DFT results

WC predicts that IrRu (P4/mmm) has a calculated band gap of 0.00 eV. DFT-PBE predicts that GeSn4SiN8 (Pm) has a cell volume per atom of 15.2 Å3/atom. DFT-PBE gives Mn_Nb in CrW2NbP2 (P4mm) (1/4 substitution) an electronic density of states near the Fermi level (within about 0.4 eV) of 0.592 states/eV per atom, a spin polarisation of the electronic states near the Fermi level of 0.94 % and a largest single-site spin moment (m_max) of 1.168 Bohr magnetons. DFT (r2SCAN) predicts that Pb2SnCs3Br9 (P-3m1) has a cell volume per atom of 41.1 Å3/atom. r2SCAN+D3(BJ) predicts that a 2D sheet of Bi3SbTe6 (Pm) (thickness of 2 layers) has a mean distance to the closest neighbouring atom of 3.056 angstrom, a vertical distance between the top and bottom atoms of 18.00 angstrom and an average interlayer spacing of 10.49 angstrom. hybrid DFT (HSE06) gives the (10-10) face of alpha-disodium disulfide (slab thickness = 17.7 Å) an E_vac − E_CBM of 2.92 eV. r2SCAN+D3(BJ) gives a 2D sheet of CdI2-type platinic oxide (thickness of 4 layers) a hole effective mass (harmonic mean over directions) of 1.928 m0. Experiment gives CdSO4 (Pmn21) a = 6.558, b = 4.698, c = 4.719 Å (diffraction, on the paper's own axes) and a density of 4.69 g/cm³ (rhombic). DFT-PBE predicts that α-anhydrous cadmium sulfate has a lattice parameter a of 6.561 angstrom, a b of 4.866 angstrom, a length of lattice vector c of 4.894 angstrom, a mass density of 4.432 g cm⁻³, a mean distance to the closest neighbouring atom of 1.625 angstrom and a minimum distance between any two atoms of 1.485 angstrom. DFT (r2SCAN) predicts that the (10-11) surface of Fe3Ni2 (R-3m) (9.9 Å film) (remark: doubtful: it includes the strain energy of another functional's geometry) has a surface energy σ of 2.52 J/m2. DFT (r2SCAN) predicts that In2AlGaO6 (R3) has a cell volume per atom of 10.9 Å3/atom. DFT-PBEsol predicts that the (11-20) surface of Ge2STe (R3m) (4.0 Å film) has an E_vac − E_CBM of 4.00 eV. DFT (r2SCAN) gives a slab model of the (001) surface of GaAu (~9 Å thick, outermost Ga replaced by Zn) a vacuum work function of 4.19 eV.